First-principles data

rhombohedral PbMgC2O6 (R-3) was studied in HSE06, on the structure from r2SCAN, of the electrons alone, at long wavelengths, where its birefringence in HSE06 equals 0.214 and its refractive index in HSE06 equals 1.778.

Within DD-RSH-CAM with spin-orbit coupling, spinel In2MgSe4 is found to have a theoretical excess of the least direct gap over the band gap by DD-RSH-CAM of 0.00 eV.

Within HSE06, RbClO4 (Pnma) is found to have a theoretical band gap of 7.85 eV.

Within HSE06, Cd6Ti6TeO20 (P1) is found to have a theoretical least direct gap of 3.73 eV and a theoretical band gap with spin-orbit coupling of 3.69 eV.

Within HSE06, K3NaP2O6F2 (P-3m1) is found to have a volume of 15.4 Å³/atom. As measured, it has a volume of 15.14 Å³/atom (diffraction).

LiGe2N3 (Cmc21) was studied in HSE06, where its theoretical least direct gap equals 4.41 eV. In experiments on it, the band gap is 4.16 eV.

Li3NiUO5 (Cm) was studied in r2SCAN, where its net magnetic moment equals 0.00 μB/atom.

Within r2SCAN, monoclinic Ti3Nd2O9 (C2/c) is found to have a volume of 12.3 Å³/atom.

Within r2SCAN, CaTi3N4 (C2/m) is found to have a formation energy of -1.73 eV/atom.

KNaAs2H4 (C2/c) was studied in r2SCAN+rVV10, where its formation energy equals -0.25 eV/atom.

Within r2SCAN, for one domain at 0 K, Sr3Ga2Ge4O14 (P321) is found to have a size of the longitudinal piezoelectric coefficient d along c of 0.0 pC/N.

tetragonal LaSrKF6 (I4mm) (temperature: 300) was studied in Boltzmann equation in PET-MAD, on a structure that the potential relaxed and DFT didn't, where its mean lattice thermal conductivity at 300 K by the Boltzmann equation in a learned potential equals 2.59 W/(m K), its lattice thermal conductivity in its best direction at 300 K by the Boltzmann equation in a learned potential equals 3.29 W/(m K), its lattice thermal conductivity in its worst direction at 300 K by the Boltzmann equation in a learned potential equals 1.20 W/(m K), its ratio of the best direction's lattice thermal conductivity to the worst's at 300 K by the Boltzmann equation in a learned potential equals 2.75, its mean lattice thermal conductivity with one isotope of each element at 300 K by the Boltzmann equation in a learned potential equals 2.59 W/(m K) and its mean width of the phonons, as a share of their frequency, at 300 K by the Boltzmann equation in a learned potential equals 4.6 %.